Simulation summary

We ran r²SCAN on C incorporated on the N sublattice in ZnRuBa2N (space group P4/mmm, no. 123) (sublattice concentration 1/6) and found that its ΔE_sub is 2.00 eV.
We ran r²SCAN on Cl incorporated on the F sublattice in AuSrF4 (space group I4/mcm, no. 140) (sublattice concentration 1/16) and found that its density of states within about 0.4 eV of the Fermi energy is 0.443 states/eV per atom.
We ran HSE06 on Bi2MnMgS4Br2 (space group C2/m, no. 12) (remark: not the ground state) and found that its theoretical largest spacing between adjacent energy levels near the Fermi level is 2.348 eV, its theoretical energy of the lowest unoccupied state relative to the highest occupied state is 2.348 eV and its largest local magnetic moment (spin contribution) is 4.550 μ_B.
We ran r²SCAN on HfCa3Sr3O8 (space group C2/m, no. 12) and found that its Voigt–Reuss–Hill shear modulus is 64.71 GPa, its Young's modulus (Voigt–Reuss–Hill average) is 160.0 GPa, its E_mix (ref. Sr6HfO8 and Ca6HfO8, both Fm-3m) is 30.29 meV/atom, its Hill-averaged Poisson ratio is 0.236, its longitudinal wave velocity of the polycrystalline aggregate is 6.268 km/s and its transverse elastic wave velocity in the polycrystal is 3.683 km/s.
We ran optPBE-vdW on Zr incorporated on the Y sublattice in CuYS2 (space group P2_1/c, no. 14) (sublattice concentration 1/8) and found that its theoretical largest spacing between adjacent energy levels near the Fermi level is 1.069 eV and its theoretical energy of the lowest unoccupied state relative to the highest occupied state is 0.000 eV.
We ran PET-OMAD-S (machine-learned potential) on La6SbBi3As2 (space group C2, no. 5) and found that its transverse elastic wave velocity in the polycrystal is 1.477 km/s and its Debye temperature derived from elastic moduli is 154.1 K.
When GaCs3F6 (space group R-3, no. 148) is calculated with HSE06, the theoretical largest spacing between adjacent energy levels near the Fermi level is 8.082 eV and the theoretical energy of the lowest unoccupied state relative to the highest occupied state is 8.082 eV.
When InAgMg2Ba (space group I4mm, no. 107) is calculated with PET-OMat-S (machine-learned potential), the formation energy from the elements is -0.26 eV per atom.
When a thin (001)-oriented layer of NiIr2 (~12 Å thick ({110} of the parent cubic lattice), outermost Ir replaced by Pd) is calculated with HSE06, the density of states within about 0.2 eV of the Fermi energy is 0.743 states/eV per atom.
We ran OFR2 on the (110) surface of CuAu5 (space group P4/mmm, no. 123) (8.1 Å slab) and found that its density of states within about 0.2 eV of the Fermi energy is 0.323 states/eV per atom.
When the (001) surface of CuAg2 (space group Fmmm, no. 69) (16.4 Å slab) is calculated with PBEsol, the vacuum work function is 4.38 eV.
We ran HSE06 on NbIrNi4 (space group F-43m) and found that its density of states within about 0.4 eV of the Fermi energy is 0.655 states/eV per atom.
We ran HSE06 on TaTlSe3 (space group Pnma, no. 62) and found that its lattice parameter a is 9.819 angstrom, its b-axis lattice constant is 3.656 angstrom, its c-axis lattice parameter is 15.17 angstrom, its density is 7.591 g/cc, its mean nearest-neighbor separation is 2.615 angstrom and its minimum atomic pair distance r_min is 2.369 angstrom. In experiments on TaTlSe3 (Pnma), a = 9.554, b = 3.624, c = 14.727 Å (on the paper's own axes).
When a neutral vacancy on the Sc sublattice in SnPdScLi (space group F-43m, no. 216) (32-atom supercell, elemental reference states) is calculated with HSE06 (remark: doubtful: it includes the strain energy of another functional's geometry), the energy of formation is 1.46 eV.
When a neutral vacancy on the Y sublattice in RuY3Ba (space group P6_3/mmc, no. 194) (30-atom supercell, elemental reference states) is calculated with r²SCAN, the energy of formation is 2.28 eV.
When the (10-10) surface of ZrAl2PbO6 (space group P-3m1, no. 164) (11.9 Å slab) is calculated with PBEsol, the ionisation energy is 4.93 eV.
When Bi8Mg4CaBa3 (space group I4mm, no. 107) is calculated with optPBE-vdW, the formation energy from the elements is -0.65 eV per atom.
We ran r2SCAN+rVV10 on As incorporated on the Si sublattice in IrMnCrSi (space group F-43m, no. 216) (sublattice concentration 1/8) and found that its density of states within about 0.4 eV of the Fermi energy is 0.464 states/eV per atom, its spin polarisation in the vicinity of the Fermi level is 33.42 %, its total spin moment per cell is 64.72 μ_B and its largest local magnetic moment (spin contribution) is 3.976 μ_B.
When the (10-11) surface of Al4Cu (space group R-3m, no. 166) (7.3 Å slab) is calculated with HISS (remark: doubtful: it includes the strain energy of another functional's geometry), the specific surface energy is 1.01 J/m².
We ran MACE-MPA-0 (machine-learned potential) on Ni incorporated on the Ga sublattice in wurtz-stannite GaCd2AgS4 (sublattice concentration 1/4) and found that its ΔE_sub is 2.26 eV.
We ran r²SCAN on a neutral vacancy on the Nb sublattice in NbAg2LiSe4 (space group P-42m, no. 111) (cell size N_atoms = 32) and found that its total spin moment per cell is 0.960 μ_B and its largest local magnetic moment (spin contribution) is 0.103 μ_B.
We ran r2SCAN+rVV10 on Al incorporated on the Ge sublattice (next to 6 Fe and 3 Mn) in FeMnGe (space group P31m, no. 157) (sublattice concentration 1/9) and found that its density of states within about 0.4 eV of the Fermi energy is 0.557 states/eV per atom, its spin polarisation in the vicinity of the Fermi level is -62.00 %, its total spin moment per cell is 47.92 μ_B and its largest local magnetic moment (spin contribution) is 3.442 μ_B.
When ZnCs2Si (space group Cmcm, no. 63) is calculated with HSE12s, the theoretical min. direct gap is 0.940 eV and the hole effective mass (harmonic mean over directions) is 0.648 m₀.
We ran mBEEF on La3BiO7 (space group Cmcm) and found that its theoretical largest spacing between adjacent energy levels near the Fermi level is 1.975 eV and its theoretical energy of the lowest unoccupied state relative to the highest occupied state is 1.975 eV.
When the (001) surface of Pb4SSe3 (space group P2_1/m, no. 11) (12.1 Å slab) is calculated with PBEsol, the theoretical min. direct gap is 0.830 eV.
We ran r²SCAN on Zn5CuAg4 (space group P4/mmm, no. 123) and found that its density of states within about 0.2 eV of the Fermi energy is 0.245 states/eV per atom.
When a thin (111)-oriented layer of Ni6Pd2N (≈8-Å-thick layer, indices in the ordered crystal's lattice basis) is calculated with r²SCAN, the density of states within about 0.2 eV of the Fermi energy is 1.273 states/eV per atom.
When a neutral vacancy on the Rh sublattice in Rh2ZrHf3 (space group P4/mmm, no. 123) (24-atom supercell, elemental reference states) is calculated with r2SCAN+SOC (remark: doubtful: it includes the strain energy of another functional's geometry), the energy of formation is 2.71 eV.
We ran SOGGA on Sn8Au4CuCo (space group P-1, no. 2) (remark: doubtful: it includes the strain energy of another functional's geometry) and found that its formation energy from the elements is -0.18 eV per atom.
When the (110) surface of Au4RhY5 (space group P4/mmm, no. 123) (9.9 Å slab) is calculated with HISS (remark: doubtful), the density of states within about 0.2 eV of the Fermi energy is 0.565 states/eV per atom.
When the (110) surface of CdZn2S3 (space group Cmc2_1, no. 36) (5.8 Å slab) is calculated with Stillinger-Weber (force field), the specific surface energy is 1.06 J/m².
When GaInTi4 (space group C2/m, no. 12) is calculated with PBEsol, the cell volume per atom is 16.8 Å3/atom.